DFT results

HSE06 gives CdO in Fm-3m (+2.4% biaxial strain in the (001) plane, other dimensions held) (remark: without LO-TO splitting) a top optical phonon of 250 cm⁻¹. Measurements on unstrained CdO (rocksalt, Fm-3m) find a highest zone-centre phonon of 262 cm⁻¹ (infrared measurements).

r2SCAN predicts that tetragonal As2NbNiSr in I-4m2, tetragonal has a density of 6.200 g/cm³, a mean distance to the nearest neighbour of 2.668 Å, a lattice constant a of 3.983 Å, a lattice constant c of 13.13 Å and a mean distance from the Nb site to its 4 nearest neighbours of 2.504 Å.